| crystal | space group | system | method | remark | result | measured |
|---|---|---|---|---|---|---|
| LiAu2RhO4 | P2/m | - | DFT-r2SCAN | the magnetic order is undecided | maximum local magnetic moment 0.49 Bohr magnetons; absolute value of the spin polarization at EF 1 % | - |
| double perovskite LiBa2ReO6 | Fm-3m | - | DFT-r2SCAN | - | crystallographic density Dx 6.99 g/cm3; energy relative to competing phases -89 meV atom⁻¹; cohesive energy per atom 5.62 eV per atom | - |
| Cs5TlTe2S | Amm2 | - | DFT-HSE06 | - | computed minimum direct band gap 2.28 eV | - |
| Zr5Sb3 | P6_3/mcm | - | DFT-r2SCAN | - | computed bandgap 0.00 eV | band gap = 0 eV (metallic, no gap) |
| K4LiIO6 | C2/m | - | DFT-r2SCAN | - | crystallographic density Dx 3.44 g/cm3; cohesive energy per atom 3.35 eV per atom | - |
| SeOCl2 | P-1 | - | r²SCAN+rVV10 | - | E_form -0.60 eV per atom | - |
| PbAu2SeS | P212121 | - | r²SCAN+rVV10 | - | crystallographic density Dx 9.63 g/cm3; energy relative to competing phases 37 meV atom⁻¹; cohesive energy per atom 3.57 eV per atom | - |
| MnO2 | Fd-3m | double counting: following, kelvin: 600 | PBEsol+DMFT at 600 K | - | spectral weight on magnetic ions normalised to the total at the poorer edge of the DMFT energy gap, assigned 0 if there is no gap or a broad band sets it 57 % | - |
| Na2Mn3I8 | R-3m | - | r²SCAN+U | - | crystallographic density Dx 4.28 g/cm3; energy relative to competing phases 31 meV atom⁻¹ | - |
| Cs2NaIrF6 | Fm-3m | - | r²SCAN+rVV10 | - | E_form -2.58 eV per atom | - |
| Tl2IBr | Fm-3m | - | rev-vdW-DF2 | - | mean atomic volume 34.3 Å^3/atom | - |
| ThFeB4 | P4/mmm | - | DFT-r2SCAN | - | mean atomic volume 10.6 Å^3/atom | - |
| Pd4CuHg2Sn | Cmmm | - | DFT-r2SCAN | - | crystallographic density Dx 12.64 g/cm3; energy relative to competing phases 58 meV atom⁻¹; cohesive energy per atom 3.32 eV per atom; N(EF) 0.36 per eV per atom | - |
| CeAl2Si2 | P-3m1 | - | DFT-r2SCAN | - | mean atomic volume 21.2 Å^3/atom | - |
| SeI3Cl | I-43m | - | r²SCAN+D4 | - | computed minimum direct band gap 1.15 eV | - |
| ordered Cs0.5Rb0.5GaS2 | C2 | - | DFT-PBE | - | crystallographic density Dx 3.16 g/cm3; energy relative to competing phases 15 meV atom⁻¹; cohesive energy per atom 3.42 eV per atom | - |